DFT results

V3Sb2 (R-3m) by DFT-PBE => volume 18.0 Å³/atom
Rh3Pb2S2 (#166), +2% isotropic strain within the (0001) plane by DFT (r2SCAN) => density of states within about 0.2 eV of the Fermi energy 0.576 states/eV per atom
BC2N (P2221), -1.6% biaxial strain in the (010) plane by PBE0 => calculated E_gap 4.13 eV; vs experiment: unstrained BC2N (phase not stated): band gap = 2.0 eV
ordered Sn0.5Si1.5GeC (#6), at 15 GPa by GFN1-xTB (tight binding) (remark: doubtful: it relaxed to a cell whose proportions differ from the given one's by over 8%) => volume 14.2 Å³/atom
VTaO4 (#36) by DFT (r2SCAN) => net magnetic moment μ 0.33 μB per atom
cubic Mg2Sn, at 2 GPa by DFT (r2SCAN) (remark: without LO-TO splitting) => highest optical phonon frequency at Γ 237 cm^-1; vs experiment: Mg2Sn (antifluorite, Fm-3m) at ambient pressure: highest zone-centre phonon = 221 cm⁻¹ (ceramic, 300 K, Raman spectroscopy)
β-Si3N4 (#176), initial structure: P63/m by DFT-PBEsol (remark: without LO-TO splitting) => highest optical phonon frequency at Γ 1040 cm^-1; vs experiment: highest zone-centre phonon = 1047 cm⁻¹ (Raman)
NbTi2VO8 (#8) by DFT-PBEsol => net magnetic moment μ 0.17 μB per atom
Ni (#63) by WC => net magnetic moment μ 0.63 μB per atom; vs experiment: Ni (Fm-3m): saturation moment per atom = 0.606 μB (extrapolated to 0 K)
HfZrC2 (R-3m) by DFT-PBE => volume 12.8 Å³/atom
Ga6SbAs5 (#156), +3% isotropic strain within the (11-20) plane by DFT-PBEsol => volume 25.0 Å³/atom
ScVSn2 (Pmn21), spins ferromagnetic by DFT-PBE => calculated E_gap 0.00 eV